DFT results

[LDA] LiNbRhGa (space group F-43m, cubic): effective mass of electrons = 0.26 m₀
[SCAN+rVV10] TaNb3S5Te3 (space group P3m1, trigonal): average DOS within approximately ±0.4 eV of the Fermi level = 0.687 states/eV per atom
[r2SCAN+rVV10] α-NiMoO4 (space group C2/m, monoclinic), under biaxial strain of +1.6% in the (100) plane: effective mass of electrons = 1.92 m₀
[GW (G0W0@r2SCAN)] Zr3TiO8 (space group I-42m, tetragonal), under biaxial strain of -0.8% in the (001) plane: calculated bandgap energy = 5.45 eV
[LDA] NbWRu2Co2 (space group Imm2, orthorhombic): net magnetic moment μ = 0.00 μ_B/atom
[HSEsol+SOC] HfTa2Ge2 (space group P4/mbm): average DOS within approximately ±0.2 eV of the Fermi level = 0.175 states/eV per atom
[HSE12s] CsYS2 (space group P63/mmc, hexagonal): calculated bandgap energy = 3.12 eV
[SevenNet-0 (machine-learned potential)] ZnMoN2 (space group P3m1, trigonal): cell volume per atom = 10.9 Å^3/atom
[PBEsol] Ir2Sb5O12 (space group C2/m): mean first-shell distance at the Sb site = 2.353 angstrom
[PET-OMat-S (machine-learned potential)] Au2CuSn (space group Fm-3m), at 6 GPa: lowest ω_opt(Γ) (< 0 if imaginary) = 84.82 cm-1
[PBEsol] CaV2Se4 (space group C2/m) (remark: doubtful: the gap is so narrow that the bands may be inverted): effective mass of electrons = 1.03 m₀
[r²SCAN] BeZnSe2 (space group Cm), +0.8% uniaxial strain along [010]: cell volume per atom = 19.9 Å^3/atom
[r²SCAN] sigma-Ta2Al (space group P42/mnm, tetragonal), under biaxial strain of -1.2% in the (001) plane: ε⊥ (normal to the (001) plane) = 0.829 %
[r²SCAN] Si2CGe (space group Cm, monoclinic), under biaxial strain of +0.75% in the (001) plane: average DOS within approximately ±0.4 eV of the Fermi level = 0.076 states/eV per atom, strain energy per atom = 1.275 meV per atom, mean in-plane normal stress in the tension-positive convention = 1.870 GPa
[r2SCANh+SOC] Al2B4As3PSb2 (space group Cm, monoclinic), +3% [010] uniaxial strain, lateral dimensions fixed: calculated minimum direct energy gap = 0.936 eV
[r2SCAN-L] LiCuGa2Se2S2 (space group C2, monoclinic): calculated bandgap energy = 1.53 eV
[MACE-MPA-0+D3(BJ) (machine-learned potential)] SrNiH6 (space group R-3m, rhombohedral): K0 = 46 GPa
[PET-MAD-S 1.6+D3(BJ) (machine-learned potential)] InSCl (space group R3m): cell volume per atom = 27.6 Å^3/atom
[PBEsol] In4GaAs5 (space group I-4, tetragonal): lowest ω_opt(Γ) (< 0 if imaginary) = 60.12 cm-1
[r2SCAN+D3(BJ)] C4HN5 (space group P21/c, monoclinic), uniaxial strain ε = +0.5% along [100]: longest H–neighbour distance in the first coordination sphere = 1.023 angstrom
[r²SCAN] Hf2ZrVMn2Si4 (space group Cm, monoclinic), +2.4% [010] uniaxial strain, lateral dimensions fixed: strain energy per atom = 7.106 meV per atom, σ (uniaxial, tension positive) = 6.026 GPa
[rev-vdW-DF2] C18H12P4 (space group P-1, triclinic), pressure: 2 GPa: calculated minimum direct energy gap = 0.604 eV
[MACE-MPA-0 (machine-learned potential)] TaVO4 (space group Pmn21, orthorhombic): K0 = 147 GPa
[PBEsol+DMFT] Ti5Co4Al (space group P4/mmm, tetragonal), under biaxial strain of -1% in the (110) plane: max. long-lived d moment (PM state) = 0.401 μ_B, maximum instantaneous local moment of a d shell = 1.657 μ_B, quasiparticle mass enhancement = 1.492
[r²SCAN] Heusler LuNi2Sn (space group Fm-3m, cubic), cell parameters taken from UNi2Sn: K0 = 111 GPa
[HSE06] Ni2Se3 (space group R-3, rhombohedral): average DOS within approximately ±0.2 eV of the Fermi level = 0.450 states/eV per atom
[r²SCAN] Sc2W (space group I4/mmm, tetragonal): calculated density = 7.152 g/cm^3, average nearest-neighbour interatomic distance = 2.848 angstrom, a-axis length = 3.241 angstrom, unit-cell parameter c = 12.10 angstrom, average distance from the Sc site to its 14 nearest neighbors = 3.298 angstrom
[rMS-RPBEl] SnTe2 (space group P63mc, hexagonal): average DOS within approximately ±0.2 eV of the Fermi level = 0.426 states/eV per atom
[SevenNet-0 (machine-learned potential)] RbCl (space group Fm-3m, cubic), cell parameters taken from KCl: second-order elastic constant C11 = 59.95 GPa, second-order elastic constant C12 = 5.18 GPa, second-order elastic constant C44 = 0.05 GPa; vs lab value: unstrained RbCl (Fm-3m): C11 = 36.4 GPa (295 K); unstrained RbCl (rock salt, Fm-3m): C12 = 6.1 GPa (single crystal); unstrained RbCl (rocksalt, Fm-3m): C44 = 4.8 GPa
[PBEsol+D3(BJ)] Au2GaSe3 (space group Cc, monoclinic): average DOS within approximately ±0.4 eV of the Fermi level = 0.403 states/eV per atom
[PBEsol] Fe3Rh2PtNi2 (space group Cm, monoclinic): formation energy from the elements = 0.00 eV/atom
[HSEsol] monoclinic Pt3Si, under biaxial strain of -0.75% in the (001) plane: calculated bandgap energy = 0.00 eV